{"formula": "Ga5InAs2Sb4", "sg": "P3m1, trigonal", "case": "neutral V_As (next to 1 Ga and 3 In), 36-atom supercell, elemental reference states", "xc": "PET-OMat-S (machine-learned potential)", "formation energy [eV]": 2.17}
{"formula": "MnP-type palladium monogermanide", "sg": "Pnma, orthorhombic", "xc": "GGA-PBEsol", "lattice constant a [Å]": 5.764, "lattice constant b [Å]": 3.529, "lattice constant c [Å]": 6.221, "density [g/cm³]": 9.398, "mean distance to the nearest neighbour [Å]": 2.487, "shortest distance between two atoms [Å]": 2.487, "observed": "a = 5.782, b = 3.481, c = 6.259 Å (diffraction, on the paper's own axes)"}
{"formula": "potassium tetrachloridoferrate(III) (KFeCl4)", "sg": "P21/c, monoclinic", "case": "S_Cl (site 2 of 4), substituted fraction x = 1/16", "xc": "MACE-MPA-0 (machine-learned potential)", "substitution energy [eV]": 2.23}
{"formula": "ordered GeS0.5Se0.5", "sg": "P21/m, monoclinic", "xc": "rVV10", "lattice constant a [Å]": 8.913, "lattice constant b [Å]": 3.837, "lattice constant c [Å]": 11.06, "density [g/cm³]": 4.499, "mean distance to the nearest neighbour [Å]": 2.532, "β of the conventional cell [°]": 90.14}
{"formula": "ZrTiSi2", "sg": "Pmn21", "case": "(100) surface, 3.7 Å film", "xc": "GGA-PBE", "work function [eV]": 4.01}
{"formula": "InGaSe2", "sg": "R3m", "case": "sheet, 2 layers", "xc": "PET-OMat-S+D3(BJ) (machine-learned potential)", "cleavage energy [J/m²]": 0.31}
{"formula": "CoPdNiSi6", "sg": "Imm2", "case": "(100) surface, 5.7 Å film", "xc": "GGA-PBEsol", "remark": "doubtful", "density of states within about 0.2 eV of the Fermi level [states/eV per atom]": 0.554}
{"formula": "cotunnite-type CaH2", "sg": "Pnma", "case": "(100) surface, 14.8 Å film", "xc": "r2SCAN+D4", "surface energy [J/m²]": 0.69}